Computed values

When BeTe (F-43m) (at 1 GPa) is calculated with PET-OMAD-S+D3(BJ) (machine-learned potential), the volume is 21.0 Å³ per atom.
We ran PET-OMat-S (machine-learned potential) on SiGe (P-3m1) (+2% biaxial strain in the (0001) plane) and found that its volume is 22.7 Å³ per atom.
In the lab, VP (P63/mmc) shows a volume of 13.62 Å³/atom (diffraction). When NiAs-type vanadium phosphide (P63/mmc) is calculated with PBE, the volume is 13.4 Å³ per atom.
Measurements on Os (P63/mmc) at ambient pressure find a volume of 13.98 Å³/atom (diffraction). We ran PET-OMAD-S (machine-learned potential) on hexagonal close-packed osmium (at 1.5 GPa) and found that its volume is 13.8 Å³ per atom.
We ran PBEsol on antifluorite Mg2Ge (Fm-3m) (at 3 GPa) and found that its volume is 20.4 Å³ per atom.
As measured, NiAl (Pm-3m) has a volume of 11.96 Å³/atom (diffraction). When nickel monoaluminide (P-6m2) is calculated with PBEsol, the volume is 12.2 Å³ per atom.
Experimentally, Li2Se (Fm-3m) has a volume of 18.05 Å³/atom (diffraction). When antifluorite lithium selenide (Fm-3m) is calculated with PBEsol, the volume is 17.5 Å³ per atom.
When L12 scandium trialuminide is calculated with SevenNet-0 (machine-learned potential), the volume is 17.5 Å³ per atom.
We ran LDA on AlIn2N3 (I-4m2) and found that its volume is 13.4 Å³ per atom.
When NbWC (P4/nmm) is calculated with SevenNet-0 (machine-learned potential), the volume is 13.1 Å³ per atom.
When Al2AsInP2 (I-4m2) (-1.5% biaxial strain in the (001) plane) is calculated with GFN1-xTB (tight binding), the volume is 22.6 Å³ per atom.
When L12 GeNi3 (at 12 GPa) is calculated with r2SCAN, the volume is 10.5 Å³ per atom.
When TiCoCu2 (P4mm) is calculated with PBEsol, the volume is 12.1 Å³ per atom.
In experiments on CuInTe2 (I-42d), the volume is 29.33 Å³/atom (diffraction). When copper indium telluride (I-42d) is calculated with LDA, the volume is 28.4 Å³ per atom.
As measured, KCl (Fm-3m) has a volume of 31.15 Å³/atom (diffraction). We ran LDA on rock-salt KCl (Fm-3m) and found that its volume is 28.0 Å³ per atom.
When unstrained Ti (P63/mmc) is measured, the volume is 17.66 Å³/atom (diffraction). When omega-phase titanium (-1.5% biaxial strain in the (0001) plane) is calculated with GFN1-xTB (tight binding), the volume is 17.9 Å³ per atom.